Computed values

Crystal  Space group  Case  Functional  Remark  Result  observed
W4Nb3  R-3m  -  mBEEF  -  near-Fermi-level density of states (DOS, window half-width ≈ 0.2 eV) 0.456 states/eV per atom  -
SnSi2  I41/amd  -0.75% biaxial strain in the (001) plane  PET-OMat-S (machine-learned potential)  -  strain energy per atom 0.965 meV per atom; average in-plane stress (tensile positive) -0.832 GPa  -
cesium magnesium antimonide CsMg4Sb3  P4/mmm  at 2 GPa  HSE06  -  calculated min. direct gap 1.423 eV  -
cesium magnesium tin telluride Cs2MgSnTe4  I-42m  -  PET-OMat-S (machine-learned potential)  -  V/N 41.5 Å^3/atom  -
Rb2LiRhBr6  P-3m1  +2% uniaxial strain along [11-20]  AM05  -  calculated min. direct gap 1.351 eV  -
B4PAsSb2  R3m  -  GW (G₀W₀@HSE06)  -  calculated band gap 1.27 eV  -
WPd3  I4/mmm  at 5 GPa  EAM (force field)  -  V/N 15.3 Å^3/atom  -
CdZn5S5Se  P3m1  -  PET-MAD-S 1.6 (machine-learned potential)  -  E_form -0.95 eV atom⁻¹  -
BeZn3SeTe3  Pmm2  -  optB88-vdW  -  E_form -0.49 eV atom⁻¹  -
LaAg3Al2 intermetallic  P6/mmm  -  HSE06  -  V/N 20.5 Å^3/atom  volume = 20.21 Å³/atom (diffraction)
BaCuSn intermetallic  Imm2  -  PBEsol  -  V/N 26.5 Å^3/atom  -
ordered Ge0.7Si0.3  R3m  +0.8% biaxial strain in the (11-20) plane  optB86b-vdW  -  calculated min. direct gap 0.449 eV  -
magnesium zinc cadmium selenide Mg4ZnCdSe6  P1  -  optPBE-vdW  -  electron effective mass 0.17 mₑ  -
TaZnRhAl  F-43m  -  PBEsol  -  bulk modulus B 187 GPa  -
iron aluminum silicide Fe3Al2Si  P-3m1  -  r2SCAN  -  magnetic moment per atom 0.18 μB per atom  -
Be2Zn3Se4Te  R3m  -1% biaxial strain in the (11-20) plane  HSE06  without LO-TO splitting  top zone-centre optical mode 555 cm-1  -
copper hafnium arsenide Cu2HfAs2  P-3m1  -  HSE12s  -  near-Fermi-level density of states (DOS, window half-width ≈ 0.2 eV) 0.096 states/eV per atom  -
titanium aluminum carbide Ti2AlC  R-3m  -1.5% biaxial strain in the (11-20) plane  r2SCAN  -  near-Fermi-level density of states (DOS, window half-width ≈ 0.2 eV) 0.320 states/eV per atom; ⟨vF⟩ 4.391 10⁵ m/s; strain energy per atom 6.815 meV per atom; average in-plane stress (tensile positive) -5.323 GPa  -
platinum telluride PtTe  R-3m  +1.6% biaxial strain in the (0001) plane, other dimensions held  LDA  -  near-Fermi-level density of states (DOS, window half-width ≈ 0.2 eV) 0.475 states/eV per atom; ⟨vF⟩ 7.690 10⁵ m/s  -
Cs2ZnGeTe4  I-42m  -  DD-r2SCANH  -  calculated band gap 1.94 eV  -
yttrium platinum phosphide YPtP2  I-4m2  -  r2SCAN  -  basal-plane ρe-ph at 300 K 32.01 uOhm cm; 300 K lattice-scattering resistivity along c 26.19 uOhm cm; electron-phonon coupling strength λ 0.624; electronic mean free path at T = 300 K 6.138 nm  -
Rh3Ir intermetallic  Pm-3m  +1.5% uniaxial strain along [001]  SCAN  -  calculated band gap 0.00 eV  -
Ta4CuAl3 intermetallic  P3m1  -  HSE06  -  near-Fermi-level density of states (DOS, window half-width ≈ 0.2 eV) 0.588 states/eV per atom  -
palladium boride Pd2B  Pnnm  -  HSE06  -  lowest zone-center optical phonon frequency (negative if imaginary) 98.99 cm-1  -
RuIrNi2Si8  P4/mmm  -  r2SCAN+SOC  -  calculated band gap 0.00 eV  -
CaPb2Te3  Immm  -  PBEsol  doubtful: it relaxed to a cell whose proportions differ from the given one's by over 8%  V/N 32.9 Å^3/atom  -
SrHfIrAl  F-43m  -  r2SCAN  -  electron effective mass 0.75 mₑ  -
cesium potassium molybdenum fluoride Cs2KMoF6  Fm-3m  -  CHGNet 0.3.0 (machine-learned potential)  without LO-TO splitting  top zone-centre optical mode 477 cm-1  -
MnFe2Pt3 intermetallic  P4/mmm  -  HSE03  not the ground state  V/N 14.8 Å^3/atom  -
Sc3Ru2Rh intermetallic  P-3m1  -  PET-OMAD-S (machine-learned potential)  -  bulk modulus B 140 GPa  -
LaBiO2I2  P4mm  -  HSE06  -  electron effective mass 0.27 mₑ  -
hafnium copper germanide HfCuGe  P-6m2  -  SevenNet-l3i5 (machine-learned potential)  -  V/N 16.3 Å^3/atom  -